First-principles data

copper germanium sulfide (Cu2GeS3) (Imm2) was studied in LDA (remark: doubtful: it includes the strain energy of another functional's geometry), where its formation energy equals -0.4 eV per atom. Measurements on Cu2GeS3 (Cc) find a formation enthalpy of -213.7 kJ/mol, or -0.3691 eV/atom (298 K, EMF with Cu4RbCl3I2 solid electrolyte). Within LDA, Mo3Ir (Pm-3n) (remark: doubtful: it includes the strain energy of another functional's geometry) is found to have a formation energy of -0.1 eV per atom. Co2AgSn (P4/mmm) was studied in MACE-MPA-0 (machine-learned potential), where its formation energy equals 0.3 eV per atom. rock-salt yttrium nitride (Fm-3m) was studied in HSE06, where its formation energy equals -1.9 eV per atom. Measurements on it find a formation enthalpy of -299.2 kJ/mol (cubic, 298 K). BSiGeAs (P-4) (2 + 2 superlattice) was studied in PBEsol, where its formation energy equals 0.0 eV per atom. Within PET-OMat-S (machine-learned potential), Hf2TaNbMn4 (P4/mmm) (1 + 1 superlattice) is found to have a formation energy of -0.2 eV per atom. Within LDA, Li2AgSb (F-43m) (remark: doubtful: it includes the strain energy of another functional's geometry) is found to have a formation energy of -0.5 eV per atom. CdHgC2N4 (P-3m1) (3 + 3 superlattice) was studied in r²SCAN, where its formation energy equals 0.2 eV per atom.